formula & symmetry & case & measured & method & remark & volume [Å3/atom] \\
\hline
monoclinic Ti8CN3 & P2/m & at 12 GPa & - & GFN1-xTB (tight binding) & doubtful: it relaxed to a cell whose proportions differ from the given one's by over 8% & 11.7 \\
tetragonal PZT 50/50 & P4mm & -1.2% biaxial strain in the (001) plane & - & PET-OMat-S (machine-learned potential) & - & 14.5 \\
tetragonal molybdenum dioxide & - & started as rutile & volume = 11.02 Å³/atom (diffraction) & PET-OMat-S (machine-learned potential) & - & 12.0 \\
TiWAs2 & Imm2 & +1% biaxial strain in the (010) plane & - & rSCAN & - & 16.5 \\